Computed values

Calculations on B2 ScPt in Pm-3m with DFT-LDA yield a volume of 17 Å³ per atom. In the lab, ScPt (Pm-3m) shows a volume of 17.48 Å³/atom (diffraction). Calculations on orthorhombic Sn₄SSe₂Te in Pmm2 (+2% (001) biaxial strain) with DFT (PBEsol) yield a volume of 28 Å³ per atom. With DFT-LDA, we obtain for Al a volume of 16 Å³ per atom. When it is measured, the volume is 16.41 Å³/atom (diffraction). With DFT (PBE), we obtain for SnGeSi6 in P-42m a volume of 23 Å³ per atom. With MACE-MPA-0 (machine-learned potential), we obtain for tetragonal Sn₂PbSiO₈ in I-4m2 a volume of 13 Å³ per atom. With PET-OMat-S (machine-learned potential), we obtain for HfTiSi2 in R-3m a volume of 18 Å³ per atom. Calculations on InN (+0.5% (0001) biaxial strain) with PBE+D3 yield a volume of 16 Å³ per atom. In experiments on unstrained InN (P63mc), the volume is 15.39 Å³/atom (diffraction). Calculations on monoclinic In₂Al₄NP₅ in Cm with PET-OMat-S (machine-learned potential) yield a volume of 21 Å³ per atom. With DFT (PBEsol), we obtain for W3MoO12 in Cm (at 7.5 GPa) a volume of 13 Å³ per atom. With GFN1-xTB (tight binding), we obtain for trigonal W₃ReS₄Se₄ in P3m1 (remark: doubtful: it relaxed to a cell whose proportions differ from the given one's by over 8%) a volume of 18 Å³ per atom. With DFT (PBEsol), we obtain for orthorhombic Nb₄CP₃ in Pmmm (external pressure of 5 GPa) a volume of 14 Å³ per atom. Calculations on cubic KLaHf₂O₆ in Fm-3m (external pressure of 6 GPa) with r2SCAN meta-GGA yield a volume of 13 Å³ per atom. With EAM (force field), we obtain for CoAg in P63/mmc a volume of 14 Å³ per atom. With r2SCAN meta-GGA, we obtain for tetragonal SnBi₂Se₄ in I-4m2 a volume of 29 Å³ per atom. Calculations on tetragonal Be₅S₄Se in I-4m2 with DFT-LDA yield a volume of 14 Å³ per atom. Calculations on rhombohedral Li₄AgInGe₂ in R-3m with PET-OMat-S (machine-learned potential) yield a volume of 16 Å³ per atom.